VWB4 (Pmmm, no. 47); PET-MAD-S 1.6 (machine-learned potential); bulk modulus 252 GPa
Ca3MgO12 (C2, no. 5); r2SCAN0; energy at which optical absorption first reaches 10 per micrometre 6.711 eV; reflectivity R(λ = 589 nm) 6.212 %; index of refraction n for 589 nm light 1.664; Im(ñ) at 589 nm 0.000; index of refraction n for 193 nm light 1.946; Im(ñ) at 193 nm 0.054
1T-niobium disulphide (P-3m1, no. 164), pressure: 1 GPa; r2SCAN+D3(BJ); unit-cell edge length a 3.357 angstrom; c-axis lattice parameter 5.793 angstrom; mass per unit volume 4.613 g/cm^3; mean nearest-neighbour distance 2.468 angstrom; smallest first-neighbour distance of sulfur 2.468 angstrom; d_max from S to its first coordination shell 2.468 angstrom; vs measured: NbS2 (P-3m1): a = 3.42, c = 5.938 Å (film, 293 K, synchrotron powder XRD); NbS2 (phase not stated) at ambient pressure: density 4.4 g/cm³
Hf3SSeTe4 (P3m1, no. 156), under biaxial strain of -1.6% in the (0001) plane; r2SCAN+D3(BJ); volume 28 Å3/atom
In5GaTe8 (I-4, no. 82); r2SCAN; volume 33 Å3/atom
Ca2OPo (P4/nmm, no. 129); r2SCAN; isotropic shear modulus μ (Hill approximation) 24.89 GPa; Young's modulus (Voigt–Reuss–Hill average) 64.45 GPa; elastic constant C11 88.71 GPa; elastic constant C12 72.06 GPa; elastic constant C13 17.28 GPa
Cd5ZnSTe5 (P3m1, no. 156); r2SCAN; formation enthalpy -0.6 eV atom⁻¹
C6H4BBrO2 (C2/c, no. 15), under biaxial strain of -1.5% in the (001) plane; r2SCAN+D3(BJ) (remark: doubtful); directionally averaged hole effective mass (harmonic mean) 2.840 m_0
Ti5Co2 (C2/c), -2% uniaxial strain along [010]; r2SCAN; volume 15 Å3/atom
BaSrCuAsO (Pm, no. 6), Pm configuration, 64% heteroatomic pairs; PBEsol (remark: doubtful: a label or description may not fit the structure that was computed); total energy minus that of the Pm configuration in which 57% of pairs are unlike 5.503 meV atom⁻¹
C14H22Cl2Cu2N4O2 (P-1, no. 2); PET-OMat-S+D3(BJ) (machine-learned potential) (remark: without LO-TO splitting); ω_max(Γ) 3210 cm⁻¹
caesium hexafluorouranate(V) (R-3, no. 148); PBEsol+U; magnetization M 0.1 Bohr magnetons per atom
Al8Sb7As (Fmm2, no. 42); r2SCAN+D3(BJ); directionally averaged hole effective mass (harmonic mean) 0.209 m_0
hcp Mg (P63/mmc), +1% biaxial strain in the (0001) plane; r2SCAN (remark: doubtful: the k-mesh, or the interpolation on it, may be too coarse); strain energy per atom 1.066 meV atom⁻¹; average in-plane stress (tensile positive) 0.851 GPa
AlB2-type BaGa2; r2SCAN; electronic density of states near the Fermi level (within about 0.2 eV) 0.553 states/eV per atom; Fermi velocity averaged over the Fermi surface 3.501 10⁵ m/s
NaLiZnS2 (P3m1, no. 156), under biaxial strain of +1.5% in the (0001) plane; PET-OMat-S (machine-learned potential); volume 19 Å3/atom
MgCdHg2Se4 (Pmm2, no. 25); r2SCAN; polycrystalline transverse sound velocity 1.555 km/s; Debye temperature (elastic) 170.6 K
Zn3SiS2F6 (P-3m1, no. 164); CAM-B3LYP; computed minimum direct band gap 7.711 eV
KAg2BiCl6 (R-3, no. 148); PET-MAD-S 1.6 (machine-learned potential); isotropic shear modulus μ (Hill approximation) 5.74 GPa; Young's modulus (Voigt–Reuss–Hill average) 15.20 GPa; Poisson's ratio (Voigt–Reuss–Hill average) 0.325; longitudinal wave speed c_L in a polycrystal 2.468 km/s; polycrystalline transverse sound velocity 1.257 km/s; Debye temperature (elastic) 133.6 K
VPt3 (I4/mmm, no. 139), lattice fixed to that of VAg3; PBEsol; electronic density of states near the Fermi level (within about 0.2 eV) 1.037 states/eV per atom; Fermi velocity averaged over the Fermi surface 2.771 10⁵ m/s; spin polarisation of the electronic states near the Fermi level 41.11 %; maximum local spin moment 0.908 μB; MCA energy density (+ easy axis, − easy plane) -0.238 MJ/m³; orbital magnetic moment of the most magnetic element 0.057 μB; vs measured: unstrained VPt3 (phase not stated): ordered moment 1 μB (for V, 1.7 K, atomically ordered)
IrPt4Ni3 (I4/mmm); PBEsol (remark: without LO-TO splitting); ω_max(Γ) 246 cm⁻¹
HgIn4P4S (R3m); TPSS; effective mass of electrons 0.05 m_0
Ti2Rh4Ni2B (I4/mmm, no. 139); PBEsol; volume 12 Å3/atom
ScHf2Fe9 (R-3m, no. 166), -3% axial strain in the [0001] direction; PET-OMat-S (machine-learned potential); volume 13 Å3/atom
Li2PbSn (F-43m); HSE06; electronic density of states near the Fermi level (within about 0.2 eV) 0.298 states/eV per atom; Fermi velocity averaged over the Fermi surface 6.859 10⁵ m/s
neptunyl(VI) fluoride (R-3m, no. 166), +1% axial strain in the [11-20] direction; HISS; maximum local spin moment 0.822 μB
CoFe2Zn (P4mm, no. 99); MACE-MPA-0 (machine-learned potential); bulk modulus 156 GPa
iridium sesquiselenide (R-3m, no. 166); rev-vdW-DF2; volume 20 Å3/atom
chalcopyrite copper gallium ditelluride, +3% [100] uniaxial strain, lateral dimensions fixed; PBE0; computed minimum direct band gap 1.760 eV; vs measured: unstrained CuGaTe2 (I-42d): band gap 1.2 eV
W2Co3Al3 (P4mm, no. 99), lattice fixed to that of Ti2Co3Al3; revTPSS; electronic density of states near the Fermi level (within about 0.2 eV) 0.814 states/eV per atom
Sc2CuGe3 (P-6m2, no. 187); r2SCAN+D3(BJ)-ATM; computed E_g 0.0 eV
Cs2CuAuCl2Br4 (I4/mmm), -3% uniaxial strain along [100], other dimensions held; PBEsol; strain energy per atom 3.168 meV atom⁻¹; uniaxial stress (tension positive) -1.117 GPa